Formula & Symmetry & Case & Method & Average volume per atom [A^3/atom] & lab value \\
\hline
MoSn2S6 & R-3, No. 148 & -0.5% uniaxial strain along [0001] & rev-vdW-DF2 & 21.6 & - \\
zinc-blende GaSb & F-43m & - & DFT-PBE & 30.0 & - \\
defect chalcopyrite HgGa2S4 & I-4 & +1% uniaxial strain along [001] & CHGNet 0.3.0 (machine-learned potential) & 23.9 & unstrained HgGa2S4 (I-4): volume 22.21 Å³/atom (diffraction) \\
Sc3GaN4 & Pmmm, No. 47 & - & PET-OMat-S (machine-learned potential) & 11.2 & - \\